Sc₂TiVO₆ in R3; PBEsol+SOC (remark: not the ground state); highest spin moment of any atom 2.187 μB; maximum magnitude of the site-projected orbital moment 0.035 μB
Lu₅Sn₃ in P6₃/mcm, titanium at the lutetium position (Ti_Lu) (8-fold site), 5% Ti; PBEsol (remark: doubtful); highest spin moment of any atom 0.831 μB
Rb₄IrO₄ in I4/m, (100) surface plane, 8.2 Å film; PBEsol (remark: not the ground state); highest spin moment of any atom 1.210 μB
cubic cesium silver iron chloride; r²SCAN+rVV10 (remark: not the ground state); highest spin moment of any atom 4.039 μB; vs measured: ordered moment 3.5 μB (for Fe, 1.5 K, neutron powder diffraction)